At the r2SCAN+rVV10 level, tetragonal Cs4ZnBeSn2Te8 [P4_2/nnm] shows a shear modulus G of 12 GPa and a Young modulus of 30 GPa.
According to r2SCAN+rVV10, zinc-blende GeSi [F-43m] has a shear modulus G of 64 GPa and a Young modulus of 154 GPa.
At the r²SCAN level, CrMoO4 [Cmmm] shows a shear modulus G of 124 GPa and a Young modulus of 318 GPa.
According to r2SCAN+U, orthorhombic K3CoO4 [Fmm2] has a shear modulus G of 15 GPa and a Young modulus of 40 GPa.
At the r²SCAN level, Li2Ta2TeSe3 [P3m1] shows a shear modulus G of 47 GPa and a Young modulus of 115 GPa.
According to r²SCAN, monoclinic KV4O10F [Cm] has a shear modulus G of 27 GPa and a Young modulus of 65 GPa.
At the r²SCAN level, Ac3Au3Sb4 [I-43d] shows a shear modulus G of 35 GPa and a Young modulus of 91 GPa.
According to r2SCAN+rVV10, AgNbO3 [R3c] has a shear modulus G of 37 GPa and a Young modulus of 103 GPa.
At the r²SCAN level, Ti4SiN3 [P-3m1] shows a shear modulus G of 152 GPa and a Young modulus of 376 GPa.
At the r2SCAN+rVV10 level, trigonal stannous oxide [P31c] shows a shear modulus G of 23 GPa and a Young modulus of 59 GPa.
According to r²SCAN, rhombohedral Ti2Ta2C3O [R-3m] has a shear modulus G of 171 GPa and a Young modulus of 425 GPa.
At the r2SCAN+U+rVV10 level, monoclinic Cd2Ni3O8 [C2/m] shows a shear modulus G of 60 GPa and a Young modulus of 161 GPa.
According to r2SCAN+rVV10, double perovskite Cs2AgGaBr6 has a shear modulus G of 14 GPa and a Young modulus of 37 GPa.
According to r²SCAN, orthorhombic Ta3Re [Immm] has a shear modulus G of 97 GPa and a Young modulus of 256 GPa.
At the r2SCAN+U level, rhombohedral ZnNi3O2(SeO3)2 [R-3m] shows a shear modulus G of 37 GPa and a Young modulus of 98 GPa.
At the r²SCAN level, K4NbO4 [P-421c] shows a shear modulus G of 7 GPa and a Young modulus of 18 GPa.
According to r²SCAN, orthorhombic BeSnP2 [Pna2_1] has a shear modulus G of 55 GPa and a Young modulus of 134 GPa.
At the r²SCAN level, K2BeSi4 [F-43m] shows a shear modulus G of 28 GPa and a Young modulus of 69 GPa.
According to r²SCAN, rhombohedral Cu3ZnRe6AsTe3S7 [R3c] has a shear modulus G of 21 GPa and a Young modulus of 55 GPa.
According to r²SCAN, rhombohedral ZnAl4 [R-3m] has a shear modulus G of 37 GPa and a Young modulus of 97 GPa.
According to r²SCAN, monoclinic GaAlS3 [Cc] has a shear modulus G of 26 GPa and a Young modulus of 63 GPa.
At the r2SCAN+rVV10 level, orthorhombic Ba3PdO4 [Immm] shows a shear modulus G of 36 GPa and a Young modulus of 96 GPa.
At the r2SCAN+D4 level, orthorhombic AsP [Cmc2_1] shows a shear modulus G of 20 GPa and a Young modulus of 50 GPa.
At the r²SCAN level, hexagonal SrInGaAs2 [P6_3mc] shows a shear modulus G of 36 GPa and a Young modulus of 89 GPa.
According to r2SCAN+U, triclinic K7Ba5Cu7O12 [P-1] has a shear modulus G of 22 GPa and a Young modulus of 58 GPa.
At the r²SCAN level, CaNd3Te4 [R-3m] shows a shear modulus G of 28 GPa and a Young modulus of 72 GPa.
According to LDA, monoclinic Ba3P [C2/m] has a shear modulus G of 5 GPa and a Young modulus of 14 GPa.
At the r²SCAN level, tetragonal Ba3AgBi4O12 [I4/mmm] shows a shear modulus G of 59 GPa and a Young modulus of 152 GPa.
At the r2SCAN+U level, orthorhombic TiV2O4 [Pnma] shows a shear modulus G of 55 GPa and a Young modulus of 144 GPa.
At the r²SCAN level, Bi4WMoO12 [P21] shows a shear modulus G of 49 GPa and a Young modulus of 110 GPa.
At the r2SCAN+D4 level, rhombohedral AgSbTe3 [R-3m] shows a shear modulus G of 17 GPa and a Young modulus of 47 GPa.
According to r²SCAN, MgAl2O4 [R-3] has a shear modulus G of 48 GPa and a Young modulus of 128 GPa. As measured, MgAl2O4 (Fd-3m) has a Young's modulus of 272 GPa (294 K, impulse excitation of vibration). As measured, MgAl2O4 (cubic, Fd-3m) has a shear modulus of 108.5 GPa.